* TiCuAu2Te4 [I-42m]: r2SCAN meta-GGA elastic constant C33 65.17 GPa, elastic constant C44 6.71 GPa, Poisson's ratio (Hill average) 0.459
* Nb3Mo3PbGe [R3]: HSE06 hybrid DFT elastic constant C33 330.2 GPa, elastic constant C44 115.6 GPa, Poisson's ratio (Hill average) 0.293, longitudinal speed of sound in a polycrystal 5.793 km/s, transverse speed of sound in a polycrystal 3.134 km/s, elastic Debye temperature 407.0 K
* Ru2MoAl3 [P4/mmm], fixed Ti3MoRu2 cell: DFT (PBEsol) elastic constant C33 239.6 GPa, elastic constant C44 110.3 GPa, Poisson's ratio (Hill average) 0.286, longitudinal speed of sound in a polycrystal 6.104 km/s, transverse speed of sound in a polycrystal 3.342 km/s, elastic Debye temperature 455.0 K
* TiHfN [P4/nmm]: r2SCAN meta-GGA elastic constant C33 284.6 GPa, elastic constant C44 130.2 GPa, Poisson's ratio (Hill average) 0.249, longitudinal speed of sound in a polycrystal 6.066 km/s, transverse speed of sound in a polycrystal 3.504 km/s, elastic Debye temperature 484.7 K
* alpha-NbO2: HISS elastic constant C33 453.7 GPa, elastic constant C44 102.4 GPa, Poisson's ratio (Hill average) 0.312, longitudinal speed of sound in a polycrystal 8.306 km/s, transverse speed of sound in a polycrystal 4.338 km/s, elastic Debye temperature 639.5 K [lab value: C33 388 GPa (single crystal, 293 K), C44 94 GPa (295 K, ultrasonic velocities), Poisson's ratio 0.318 (tetragonal, 298 K, Hill average from single-crystal constants, ultrasonic pulse), longitudinal speed of sound 7.877 km/s (tetragonal, 298 K, Hill average from single-crystal constants, ultrasonic pulse), transverse speed of sound 4.041 km/s (tetragonal, 296 K, Hill average from single-crystal constants, ultrasonic pulse), Debye temperature 596 K (low-temperature phase (distorted rutile), from elastic constants)]
* BAl3SbAs3 [P3m1]: r2SCAN meta-GGA elastic constant C33 186.1 GPa, elastic constant C44 34.89 GPa, Poisson's ratio (Hill average) 0.276, Vickers hardness (empirical estimate) 5.861 GPa, longitudinal speed of sound in a polycrystal 5.537 km/s, transverse speed of sound in a polycrystal 3.079 km/s
* LaCsS2 [P63/mmc]: DFT (PBEsol) elastic constant C33 67.00 GPa, elastic constant C44 19.63 GPa, Poisson's ratio (Hill average) 0.276, longitudinal speed of sound in a polycrystal 3.916 km/s, transverse speed of sound in a polycrystal 2.178 km/s, elastic Debye temperature 228.9 K
* Ta7BaO9 [P4/mmm]: HSEsol elastic constant C33 432.9 GPa, elastic constant C44 127.2 GPa, Poisson's ratio (Hill average) 0.239, longitudinal speed of sound in a polycrystal 6.203 km/s, transverse speed of sound in a polycrystal 3.633 km/s, elastic Debye temperature 516.9 K
* Cu7Ag2 [P-31m]: r2SCAN meta-GGA elastic constant C33 232.2 GPa, elastic constant C44 46.00 GPa, Poisson's ratio (Hill average) 0.357, longitudinal speed of sound in a polycrystal 4.622 km/s, transverse speed of sound in a polycrystal 2.178 km/s, elastic Debye temperature 311.4 K
* PdRhAs [P4/nmm]: DFT (PBEsol) elastic constant C33 332.3 GPa, elastic constant C44 6.22 GPa, Poisson's ratio (Hill average) 0.422, longitudinal speed of sound in a polycrystal 4.626 km/s, transverse speed of sound in a polycrystal 1.694 km/s, elastic Debye temperature 231.3 K
* Ni2PtAl5 [I4/mmm]: DFT (PBEsol) elastic constant C33 192.4 GPa, elastic constant C44 71.21 GPa, Poisson's ratio (Hill average) 0.318, longitudinal speed of sound in a polycrystal 5.854 km/s, transverse speed of sound in a polycrystal 3.022 km/s, elastic Debye temperature 425.7 K
* Ga2Ag2ScSr [P-3m1]: HSE06 hybrid DFT elastic constant C33 92.31 GPa, elastic constant C44 22.68 GPa, Poisson's ratio (Hill average) 0.243, longitudinal speed of sound in a polycrystal 4.221 km/s, transverse speed of sound in a polycrystal 2.460 km/s, elastic Debye temperature 287.8 K
* BaSr5 [P4/mmm]: DFT (PBEsol) elastic constant C33 14.77 GPa, elastic constant C44 14.33 GPa, Poisson's ratio (Hill average) 0.263
* MoWNbTe6 [P3m1]: rVV10 elastic constant C33 41.69 GPa, elastic constant C44 15.65 GPa, Poisson's ratio (Hill average) 0.254
* Al4Nb2Lu [I4/mmm]: HSEsol elastic constant C33 256.8 GPa, elastic constant C44 90.09 GPa, Poisson's ratio (Hill average) 0.215, longitudinal speed of sound in a polycrystal 6.333 km/s, transverse speed of sound in a polycrystal 3.817 km/s, elastic Debye temperature 481.0 K
* Mn2Ga2Se5 [P-3m1]: r2SCAN+rVV10 (remark: not the ground state) elastic constant C33 57.29 GPa, elastic constant C44 14.25 GPa, largest spin moment on one atom 4.523 μB, orbital moment of the most magnetic element 0.008 μB, Poisson's ratio (Hill average) 0.277
* Hf5Se4 [I4/m]: DFT (PBEsol) elastic constant C33 171.0 GPa, elastic constant C44 70.99 GPa, Poisson's ratio (Hill average) 0.270, longitudinal speed of sound in a polycrystal 3.917 km/s, transverse speed of sound in a polycrystal 2.198 km/s, elastic Debye temperature 265.9 K
* PdTi6Se2 [P-62m]: r2SCAN meta-GGA elastic constant C33 213.1 GPa, elastic constant C44 74.10 GPa, Poisson's ratio (Hill average) 0.290, longitudinal speed of sound in a polycrystal 6.104 km/s, transverse speed of sound in a polycrystal 3.319 km/s, elastic Debye temperature 435.5 K
* CdH12TeO9 [R3]: r2SCAN meta-GGA elastic constant C33 42.17 GPa, elastic constant C44 5.44 GPa, Poisson's ratio (Hill average) 0.365, longitudinal speed of sound in a polycrystal 3.969 km/s, transverse speed of sound in a polycrystal 1.832 km/s, elastic Debye temperature 290.5 K
* ordered Mg0.5Cd0.5Zn2Rh4Sn [I4/mmm], fixed MgCdRh8Zn4Ge2 cell: r2SCAN meta-GGA elastic constant C33 301.1 GPa, elastic constant C44 121.0 GPa, Poisson's ratio (Hill average) 0.320, longitudinal speed of sound in a polycrystal 5.697 km/s, transverse speed of sound in a polycrystal 2.929 km/s, elastic Debye temperature 406.4 K
* MoVP2 [P63/mmc], fixed MnMoP2 cell: r2SCAN meta-GGA elastic constant C33 442.8 GPa, elastic constant C44 213.0 GPa, Poisson's ratio (Hill average) 0.236, longitudinal speed of sound in a polycrystal 7.817 km/s, transverse speed of sound in a polycrystal 4.595 km/s, elastic Debye temperature 631.8 K
* CoRuSc4 [I422], pressure: 4 GPa: r2SCAN meta-GGA elastic constant C33 195.1 GPa, elastic constant C44 10.87 GPa, Poisson's ratio (Hill average) 0.391, longitudinal speed of sound in a polycrystal 5.330 km/s, transverse speed of sound in a polycrystal 2.257 km/s, elastic Debye temperature 287.5 K
* TiNb3C2Ge2 [P3m1]: DFT (PBEsol) elastic constant C33 281.1 GPa, elastic constant C44 159.8 GPa, Poisson's ratio (Hill average) 0.294, longitudinal speed of sound in a polycrystal 6.528 km/s, transverse speed of sound in a polycrystal 3.523 km/s, elastic Debye temperature 488.2 K
* IrTa4 [I4/m]: DFT (PBEsol) elastic constant C33 343.6 GPa, elastic constant C44 89.55 GPa, Poisson's ratio (Hill average) 0.337, longitudinal speed of sound in a polycrystal 4.478 km/s, transverse speed of sound in a polycrystal 2.222 km/s, elastic Debye temperature 289.8 K
* TiWS4 [P-6m2]: GFN1-xTB (tight binding) (remark: doubtful: it relaxed to a cell whose proportions differ from the given one's by over 8%) elastic constant C33 83.37 GPa, elastic constant C44 4.71 GPa, Poisson's ratio (Hill average) 0.328
* SrBaPCl [R3m]: optB88-vdW elastic constant C33 45.06 GPa, elastic constant C44 23.09 GPa, Poisson's ratio (Hill average) 0.258, longitudinal speed of sound in a polycrystal 4.056 km/s, transverse speed of sound in a polycrystal 2.318 km/s, elastic Debye temperature 240.4 K
* Ga3NiSc3Ge2 [P-62m]: r2SCAN meta-GGA elastic constant C33 195.9 GPa, elastic constant C44 83.34 GPa, Poisson's ratio (Hill average) 0.267, longitudinal speed of sound in a polycrystal 5.385 km/s, transverse speed of sound in a polycrystal 3.035 km/s, elastic Debye temperature 392.8 K
* AgVHf [P4/nmm]: DFT (PBEsol) elastic constant C33 166.8 GPa, elastic constant C44 34.53 GPa, Poisson's ratio (Hill average) 0.385, longitudinal speed of sound in a polycrystal 4.171 km/s, transverse speed of sound in a polycrystal 1.803 km/s, elastic Debye temperature 236.6 K
* Nb4Zn3 [P6/mmm]: DFT-LDA elastic constant C33 361.4 GPa, elastic constant C44 88.54 GPa, Poisson's ratio (Hill average) 0.267, longitudinal speed of sound in a polycrystal 6.127 km/s, transverse speed of sound in a polycrystal 3.454 km/s, elastic Debye temperature 460.0 K
* LiSrP [P63/mmc], fixed SrLiAs cell: r2SCAN meta-GGA elastic constant C33 64.63 GPa, elastic constant C44 32.77 GPa, Poisson's ratio (Hill average) 0.147, longitudinal speed of sound in a polycrystal 5.218 km/s, transverse speed of sound in a polycrystal 3.355 km/s, elastic Debye temperature 381.1 K
* ordered CdS0.25Te0.75 [P3m1]: DFT (PBEsol) elastic constant C33 74.28 GPa, elastic constant C44 11.62 GPa, Poisson's ratio (Hill average) 0.359, longitudinal speed of sound in a polycrystal 3.334 km/s, transverse speed of sound in a polycrystal 1.562 km/s, elastic Debye temperature 165.1 K
* Ta3B2 [P4/mbm]: r2SCAN meta-GGA elastic constant C33 494.7 GPa, elastic constant C44 217.9 GPa, Poisson's ratio (Hill average) 0.205, longitudinal speed of sound in a polycrystal 6.017 km/s, transverse speed of sound in a polycrystal 3.667 km/s, elastic Debye temperature 518.6 K